Calculated properties

When NiAs-type PtSb [P63/mmc] is calculated with r2SCAN, the E$_{form}$ is -0.44 eV per atom. Measurements on it find a formation enthalpy of -105 kJ/mol (298.15 K, direct synthesis calorimetry).
We ran r2SCAN on Ni$_2$SiP [Pbca] and found that its E$_{form}$ is -0.46 eV per atom.
When AlNaK$_2$As$_2$ [Ibam] is calculated with r2SCAN, the E$_{form}$ is -0.73 eV per atom.
We ran r2SCAN on ZnCuMg$_2$ [Fm$\bar{3}$m] and found that its E$_{form}$ is -0.07 eV per atom.
When Ga$_5$CuTi$_4$ [P4/mmm] is calculated with r2SCAN, the E$_{form}$ is -0.43 eV per atom.
We ran HSE06 on Ca2LaFe2GaO8 [Pm] and found that its E$_{form}$ is -2.52 eV per atom.
When HfTl$_2$F$_6$ [P$\bar{3}$m1] is calculated with r2SCAN, the E$_{form}$ is -3.17 eV per atom.
We ran r2SCAN on GaPdLa [Pnma] and found that its E$_{form}$ is -0.89 eV per atom.
When CuNiCoS4 [Imma, orthorhombic] is calculated with r2SCAN+rVV10, the E$_{form}$ is -0.51 eV per atom.
When Ca$_2$Ba$_3$Si$_2$N$_6$ [C2/c] is calculated with HSE06, the E$_{form}$ is -1.06 eV per atom.
We ran r2SCAN+U on K2Ni3F8 [R-3m] and found that its E$_{form}$ is -2.52 eV per atom.
When MnNiSm$_2$O$_6$ [P2$_1$/c] is calculated with r2SCAN, the E$_{form}$ is -2.83 eV per atom.
We ran r2SCAN on rock-salt GaTe [Fm$\bar{3}$m] and found that its E$_{form}$ is -0.22 eV per atom. Experiment gives GaTe (C2/m) a formation enthalpy of -78 kJ/mol (298 K, calorimetry).
We ran r2SCAN+rVV10 on SnY$_2$Se [I4$_1$/amd] and found that its E$_{form}$ is -1.50 eV per atom.
When Cu3Se2 [P-421m] is calculated with r2SCAN, the E$_{form}$ is -0.19 eV per atom. In experiments on it, the formation enthalpy is -98.9 kJ/mol, or -0.205 eV/atom (powder, 298.15 K, calorimetry).
We ran r2SCAN on FeMn$_3$Ge$_2$ [Cm] and found that its E$_{form}$ is -0.07 eV per atom.
When Pt3Bi4Te2 [P31m] is calculated with PBEsol, the E$_{form}$ is -0.29 eV per atom.
When In$_4$Pt$_4$Y [P6$_3$/mmc] is calculated with r2SCAN, the E$_{form}$ is -0.82 eV per atom.
We ran r2SCAN on CdK$_2$O$_2$ [Pbcn] and found that its E$_{form}$ is -1.30 eV per atom.
When MgAg$_6$F$_{12}$ [R$\bar{3}$] is calculated with r2SCAN+rVV10, the E$_{form}$ is -1.69 eV per atom.
When Zn$_4$Mg$_7$BaO$_{12}$ [P3m1] is calculated with r2SCANh, the E$_{form}$ is -2.30 eV per atom.
We ran r2SCAN on Pd4SiSb [Pnma] and found that its E$_{form}$ is -0.56 eV per atom.
When Cr$_2$CaO$_4$ [Pnma] is calculated with r2SCAN, the E$_{form}$ is -2.73 eV per atom. When it is measured, the formation enthalpy is -1830 kJ/mol (298 K, thermochemical tables).
We ran vdW-DF3-opt2 on InSb$_2$Te$_4$ [R$\bar{3}$m] and found that its E$_{form}$ is -0.15 eV per atom.